DFT (PBEsol) run on CuGaBr4 (C2) finished: mean electronic dielectric constant ε_∞ = 4.133, n_avg (long-wavelength limit, mean over directions) = 2.033
DFT (PBEsol) run on cubic TaNaO3 finished: volume per atom = 12.3 Å³/atom; vs measured: volume 12.15 Å³/atom (diffraction)
r2SCAN meta-GGA run on Heusler InAg2Li (Fm-3m, #225) finished: volume per atom = 17.8 Å³/atom; vs measured: volume 17.72 Å³/atom (diffraction)
DFT-LDA run on trigonal RuHf2 (P-3m1, #164) (remark: doubtful: it includes the strain energy of another functional's geometry) finished: E_f = -0.31 eV atom⁻¹
HSE06 hybrid DFT run on rhombohedral Al5As2Bi3 (R3m, #160) finished: volume per atom = 28.2 Å³/atom
DFT (PBEsol) run on MgPtCuSn (F-43m) finished: E_f = -0.40 eV atom⁻¹
HSE06 hybrid DFT run on CaIr2SiGe (I4mm), +2% biaxial strain in the (100) plane finished: volume per atom = 17.7 Å³/atom
DFT (PBEsol) run on tetragonal PdAgNi2Ti8 (I4/mmm, #139) finished: density of states within about 0.4 eV of the Fermi energy = 0.791 states/eV per atom, Voigt–Reuss–Hill shear modulus = 58.69 GPa, Young's modulus (Voigt–Reuss–Hill average) = 155.4 GPa, frequency of the highest optical mode at Γ in the computed cell = 317.9 cm^-1, formation energy referenced to the P4/mmm phases of Ti4NiPd and Ti4NiAg = 9.246 meV/atom, Poisson's ratio ν_H in the Hill approximation = 0.324
DFT (PBEsol) run on trigonal Zn2SrAs2 (P-3m1, #164) finished: volume per atom = 21.8 Å³/atom
PET-OMat-S+D3(BJ) (machine-learned potential) run on trigonal AlGa5N2P4 (P3m1, #156), -1.6% biaxial strain in the (11-20) plane finished: wavenumber of the lowest-lying optical phonon at the Brillouin zone centre (negative if imaginary) = 46.10 cm^-1
DFT (PBEsol) run on monoclinic GaCsTe2 (C2/c, #15) finished: volume per atom = 39.2 Å³/atom
PET-OMat-S (machine-learned potential) run on orthorhombic SnSiC (Imm2, #44) finished: volume per atom = 17.5 Å³/atom
HSE06 hybrid DFT run on Ga3InP3Sb (Amm2) finished: wavenumber of the lowest-lying optical phonon at the Brillouin zone centre (negative if imaginary) = 56.05 cm^-1
DD-r2SCANH run on RbMgCl3 (Pm-3m), -1% biaxial strain in the (110) plane finished: calculated minimum vertical band gap = 8.322 eV
HSE06 hybrid DFT run on cubic GaZr3 (Pm-3n, #223) finished: Poisson's ratio ν_H in the Hill approximation = 0.267, v_L (polycrystal) = 5.179 km s⁻¹, isotropic aggregate V_S = 2.920 km s⁻¹, Debye temperature from elastic constants = 351.7 K
mBJ run on tetragonal VTlCs2Se4 (I-42m, #121), at 0.5 GPa finished: calculated minimum vertical band gap = 1.870 eV
DFT-LDA run on PbCdSSe (C2/m) finished: wavenumber of the lowest-lying optical phonon at the Brillouin zone centre (negative if imaginary) = 52.92 cm^-1
r2SCAN meta-GGA run on orthorhombic ZnAs (Pbca, #61), at 8 GPa finished: volume per atom = 17.8 Å³/atom; vs measured: ZnAs (Pbca) at ambient pressure: volume 19.49 Å³/atom (300 K, diffraction)
r2SCAN+D3(BJ) run on rhombohedral HfIn2ZnO6 (R3, #146) finished: E_f = -2.34 eV atom⁻¹
DFT (PBEsol) run on trigonal Al2Pt2CaMg (P-3m1, #164) finished: electrical resistivity at 300 K = 14.3 μΩ cm
PET-OMat-S+D3(BJ) (machine-learned potential) run on Sr5Se4Te (I4/m) finished: E_f = -2.03 eV atom⁻¹
rVV10 run on monoclinic AlLuBr6 (C2, #5) finished: Voigt–Reuss–Hill shear modulus = 8.63 GPa, Young's modulus (Voigt–Reuss–Hill average) = 22.20 GPa, frequency of the highest optical mode at Γ in the computed cell = 278.6 cm^-1, Poisson's ratio ν_H in the Hill approximation = 0.286
HSE06 hybrid DFT run on Ba6Se3TeS2 (C2/m) finished: calculated minimum vertical band gap = 2.672 eV
WC run on orthorhombic InAl2Y6Mg3 (Immm, #71), +4.5% shear strain between [010] and [001] finished: density of states within about 0.4 eV of the Fermi energy = 0.655 states/eV per atom